According to r2SCAN, the (110) surface of LaLuCu2 in Fm-3m has a work function Φ of 3.0 eV.
At the r2SCAN level, Sr2Sn in P42/mnm, no. 136 shows a magnetic moment of 0.0 Bohr magnetons per atom.
According to PBE, a (211) slab of Th3Ir in Pm-3m, no. 221 has a work function Φ of 3.0 eV.
According to r2SCAN, Rh2BeSi in P21, no. 4 has a magnetic moment of 0.0 Bohr magnetons per atom.
According to r²SCAN+rVV10, TaSeS in R3m, no. 160 has an average volume per atom of 21 A^3/atom.
At the PBEsol level, ZrRhGa in Pnma, no. 62 shows a formation energy from the elements of -0.8 eV per atom.
According to BEEF-vdW, Pd5SbP in P4/mmm has a magnetic moment of 0.0 Bohr magnetons per atom.
At the PBEsol level, Ag2ZnBr4 in Fd-3m shows a magnetic moment of 0.0 Bohr magnetons per atom.
At the PBE level, F–Si–NH–Si(O)(O)–F dimers at −1% strain shows a strain and steric energy penalty of 0.33 eV per dimer and an ionization potential (IP) of 5.36 eV.
At the PBE level, the H–Si(NH)–O–Si(O)–OH dimer under +0.5% strain shows a strain and steric energy penalty of 1.36 eV per dimer and an ionization potential (IP) of 4.16 eV.
According to VASP (PBEsol with hybrid band edges), a crystal of GaN grown at anion share 1 and a temperature of 750 °C, with magnesium doping of 10^15 per cm³ has an acceptor level E_A of 0.529 eV.
According to VASP (PBEsol), a crystal of WS2 grown at anion share 0.3 and a temperature of 1100 °C, with niobium doping of 10^20 per cm³ (remark: an upper limit) has a log10 of the compensating charge density in e/cm³ of 12.
According to r2SCAN, a (100) slab of ScRu3C in Pm-3m, no. 221 has a specific surface energy of 2.5 J/m2.
At the r2SCAN level, β-YF3 shows a self-trapping energy for holes of 1.56 eV and a STH level depth of 4.21 eV.
At the r2SCAN level, KAg2Cu3S3 in Cmcm shows a formation energy from the elements of -0.4 eV per atom.
According to PBE, a (111) slab of TlTe in Fm-3m, no. 225 has a specific surface energy of 0.2 J/m2.
At the r²SCAN+rVV10 level, La2Sb in I4/mmm, no. 139 (remark: the magnetic order is undecided) shows a maximum atomic magnetic moment μ_max of 0.20 μB, a net magnetization of 0.10 T, a magnitude of the spin polarisation of the Fermi-level density of states of 12 % and a ferromagnetic stabilization energy relative to the lowest competing magnetic order of 3 meV per magnetic atom.
At the DFT code (PBEsol) level, Ge: germanium with 2 C and 1 P added, and 4 Ge removed, in charge state +1, structure 159cc1 shows an E − E_initial of 0.02 eV.
At the PBEsol level, AcBeSi in I41md, no. 109 shows a magnetic moment of 0.0 Bohr magnetons per atom.
At the r2SCAN level, half-Heusler NbCoSb in F-43m, no. 216 shows a maximum atomic magnetic moment μ_max of 0.62 μB, a net magnetization of 0.22 T, a magnitude of the spin polarisation of the Fermi-level density of states of 92 % and a ferromagnetic stabilization energy relative to the lowest competing magnetic order of 21 meV per magnetic atom.
At the r2SCAN level, LaRh3Be in Pm-3m, no. 221 (remark: the magnetic order is undecided) shows a maximum atomic magnetic moment μ_max of 0.16 μB, a net magnetization of 0.07 T, a magnitude of the spin polarisation of the Fermi-level density of states of 18 % and a ferromagnetic stabilization energy relative to the lowest competing magnetic order of 1 meV per magnetic atom.
At the RPBE level, Pt/Rh/Ru(0001) at −1.2% strain shows a d-band center of -2.50 eV, an E_exch with layer 2 (minimum) of 0.58 eV and an upward shift of OH from the scaling line of 0.25 eV.
At the r2SCAN level, Mg2PN3 in Cmc21, no. 36 shows a formation energy from the elements of -1.1 eV per atom.
At the DFT code (r²SCAN) level, the (111) face of diamond strained by −1% with two-thirds of its sites occupied by fluorine and one-third by nitrogen shows an IP of 7.63 eV and an electron affinity energy of 3.24 eV.
According to r2SCAN, LaTaO4 in I41/a has a crystal density of 7.51 g/cm³ and a cohesive energy of the solid of 7.36 eV per atom.
According to r2SCAN, ZnRh2Te2 in P3m1 has a theoretical electronic band gap of 0.0 eV.
According to HSE (32% exact exchange), Sn in strained Al22Ga26N48 (ε = +2%) has a formation energy relative to the unstrained binary compounds of 16 meV per cation.
At the r2SCAN level, ZnAl2Rh2O7 in R3m, no. 160 shows an energy above the lowest-energy combination of other phases of 31 meV/atom.
According to r²SCAN+rVV10, the (105) surface of SrPd2Ge2 in I4/mmm has a specific surface energy of 1.1 J/m2.
At the r2SCAN level, a (10-14) slab of LaPtP in P63/mmc, no. 194 shows a specific surface energy of 1.0 J/m2.
When MgWO4 (P2/c) is measured, the volume is 10.98 Å³/atom (diffraction). According to r2SCAN, wolframite-type MgWO4 has an average volume per atom of 11 A^3/atom.
According to r²SCAN+rVV10, a (100) slab of CrTiO5 in P4/n, no. 85 (spin-paired calculation) has an ionisation energy of 7.6 eV.